First-principles data

tetragonal Nb3Mo (P4/mmm); PET-OMAD-S (machine-learned potential); cell volume per atom 16.9 Å³ per atom
Zn2SnSiAsP3 (P1); LDA (remark: doubtful: it includes the strain energy of another functional's geometry); ΔEf -0.22 eV/atom
monoclinic PdTa2S4Se2 (C2/m); rVV10; D(E) averaged from about 0.2 eV below to about 0.2 eV above EF 0.167 states/eV per atom; GH 21.65 GPa; polycrystalline Young's modulus (Hill) 55.91 GPa; Hill-averaged Poisson ratio 0.291
rhombohedral Y2Sc3N5 (R3m); PBEsol; conduction-band effective mass 0.89 m0
TaZr4TiN6 (P4mm); HSE06 (remark: doubtful: it includes the strain energy of another functional's geometry); ΔEf -1.66 eV/atom
hexagonal ordered In0.25Al0.75Se (P6_3mc), at 1.5 GPa; r2SCAN+D3(BJ); a 3.771 Å; c 32.21 Å; density 4.283 g/cm3; average distance from each atom to its closest neighbor 2.481 Å; minimum first-shell distance around Al 2.443 Å; maximum first-shell bond length around aluminum 2.639 Å
orthorhombic Y2ZnAl (Immm); optB86b-vdW; D(E) averaged from about 0.4 eV below to about 0.4 eV above EF 0.652 states/eV per atom
monoclinic TiMoReS6 (Cm), at 1.5 GPa; rVV10; softest optical mode frequency at q = 0 (negative if unstable) 110.6 cm-1
Cd7ZnS8 (P3m1); PET-MAD-S 1.6 (machine-learned potential); ΔEf -0.84 eV/atom
MgZn3O4 (I4/mmm); PBEsol; computed bandgap energy 1.22 eV [lab value: Mg0.25Zn0.75O (alloy, wurtzite, P63mc): band gap 3.8 eV (film, 300 K, optical absorption)]
L12 Pt3Sn (Pm-3m), -0.5% biaxial strain in the (111) plane; MACE-MPA-0 (machine-learned potential) (remark: without LO-TO splitting); highest-frequency Γ mode without LO–TO splitting 163 cm-1
orthorhombic AgSn2 (Pnnm); r²SCAN; ΔEf 0.18 eV/atom
monoclinic Sr2CaSnTe4 (P2/m); HSE06; computed bandgap energy 2.17 eV
tetragonal Al2S2Te (I4_1md); PBEsol (remark: without LO-TO splitting); highest-frequency Γ mode without LO–TO splitting 474 cm-1
tetragonal FeGa2Se4 (I-4); HSE06; net spin moment 0.57 μB per atom
trigonal LiInTe2 (lithium indium ditelluride) (P-3m1); MS1; cell volume per atom 27.0 Å³ per atom